Calculated properties

L-Mg₂NF, at 20 GPa
functional: DFT (r2SCAN)
a: 4.053 angstrom
lattice constant c: 9.154 angstrom
density: 3.604 g/cm3
average distance from each atom to its closest neighbor: 2.034 angstrom
shortest center-to-vertex distance in the N coordination polyhedron: 2.032 angstrom
distance from N to its farthest first-shell neighbor: 2.043 angstrom
experiment: Mg2NF (tetragonal, I41/amd) at ambient pressure: a = 4.186, c = 10.042 Å (powder X-ray diffraction), density 3.07 g/cm³ (X-ray density, powder X-ray diffraction)

Sn₂ZrS₃Se₃ (space group No. 156), +0.5% biaxial strain in the (0001) plane
functional: TASK
calculated Eg: 1.26 eV

TaCu₃S₂Te₂ (space group No. 35), at 4 GPa
functional: CHGNet 0.3.0 (machine-learned potential)
remark: doubtful: it relaxed to a cell whose proportions differ from the given one's by over 8%
cell volume per atom: 20.9 Å³ per atom

zinc-blende GaSb (space group F-43m), +2.25% shear strain between [110] and [001]
functional: BLYP
minimum optical phonon frequency ω_min at the Γ point (imaginary modes negative): 190.3 cm-1

Hg₃BeTeS₃ (space group No. 160)
functional: r2SCAN+D4
formation energy: -0.38 eV/atom

Sc₂TeSe (space group No. 166)
functional: DFT-PBEsol
density of states within about 0.2 eV of the Fermi energy: 0.558 states/eV per atom
average Fermi velocity: 3.343 10⁵ m/s
G_VRH: 37.42 GPa
aggregate Young's modulus Y (VRH): 96.96 GPa
orientationally averaged unscreened plasma frequency: 3.128 eV
in-plane Drude plasma frequency: 3.584 eV

Pt2GeSi (space group Cm), on the lattice of Sn2GeSi
functional: rSCAN
remark: doubtful
average Fermi velocity: 7.211 10⁵ m/s

SnO2 (space group Pnma)
functional: hybrid DFT (HSE06)
cell volume per atom: 11.6 Å³ per atom
experiment: SnO2 (P42/mnm): volume 11.92 Å³/atom (diffraction)

NaGeO6I (space group P312)
functional: SevenNet-0 (machine-learned potential)
remark: without LO-TO splitting
highest-frequency Γ mode without LO–TO splitting: 636 cm-1

Rb3Al2GaBi3H3 (space group R3)
functional: hybrid DFT (HSE06)
minimum optical phonon frequency ω_min at the Γ point (imaginary modes negative): 45.35 cm-1

K2AcSbTe4 (space group P2/m)
functional: BLYP
remark: doubtful
mh* (harmonic average over directions): 0.632 m_0

Al₄P₃Sb (space group No. 121)
functional: hybrid DFT (HSE06)
calculated direct band gap: 1.836 eV

BaZrCu (space group P4/nmm)
functional: DFT (r2SCAN)
cell volume per atom: 27.7 Å³ per atom

Ge₅S₂Se₆Te₂ (space group No. 156)
functional: r2SCAN+rVV10
minimum optical phonon frequency ω_min at the Γ point (imaginary modes negative): -25.64 cm-1

NiSb₂ (space group No. 225)
functional: DFT (r2SCAN)
density: 7.783 g/cm3
average distance from each atom to its closest neighbor: 2.756 angstrom
a: 6.365 angstrom
mean distance between the nickel site and the 8 closest atoms: 2.756 angstrom
experiment: NiSb2 (marcasite, Pnnm): density 7.984 g/cm³ (298 K)

PtS (space group P42/mmc)
functional: DFT (r2SCAN)
a: 3.496 angstrom
lattice constant c: 6.112 angstrom
density: 10.10 g/cm3
average distance from each atom to its closest neighbor: 2.322 angstrom
experiment: a = 3.47, c = 6.109 Å (tetragonal), density 10.04 g/cm³ (298 K)